DFT results

| Compound | Space group | Case | Functional | Remark | Result | lab value |
|---|---|---|---|---|---|---|
| Ag2CuAl2 | I4/mmm | - | DFT (PBEsol) | without LO-TO splitting | highest Γ-point phonon frequency 301 cm-1 | - |
| tetragonal In6PdCa | P4/mmm | - | DFT (PBEsol) | - | electronic density of states near the Fermi level (within about 0.2 eV) 0.325 states/eV per atom | - |
| monoclinic ordered CdSnP0.5Sb1.5 | C2 | biaxially strained by +2.4% in the (001) plane, cell otherwise fixed | SOGGA | - | theoretical band gap 0.00 eV | - |
| hexagonal VLuN2 | P63/mmc | - | optB88-vdW | - | enthalpy of formation -1.73 eV atom⁻¹ | - |
| cubic AlNiNbTa | F-43m | - | rMS-RPBEl | - | volume 15.4 Å³ per atom | - |
| BaMg2O3 | Immm | - | HSE06 hybrid DFT | - | effective mass of electrons 0.53 m₀ | - |
| YCuTe2 | C2/m | - | HSE06 hybrid DFT | - | B0 40 GPa | - |
| tetragonal Al3CoMn2 | P4/mmm | +3% isotropic strain within the (001) plane | DFT-LDA | - | volume 11.9 Å³ per atom | - |
| monoclinic ordered SnZn2S0.5Se2.5 | Cm | - | r2SCAN meta-GGA | - | volume 25.6 Å³ per atom | - |
| PtRhNiAl3 | P4mm | +2.4% uniaxial strain along [110] | r2SCAN meta-GGA | - | mean ε_trans -0.819 % | - |
| beta-SnS | - | +2% isotropic strain within the (010) plane | mBJ | - | theoretical lowest direct bandgap 1.260 eV | unstrained SnS (alpha-SnS, orthorhombic Pnma): smallest direct gap 1.3 eV (single crystal, 300 K, spectroscopic ellipsometry) |
| triclinic CuY3Se6 | P-1 | - | HSE06 hybrid DFT | - | volume 25.3 Å³ per atom | - |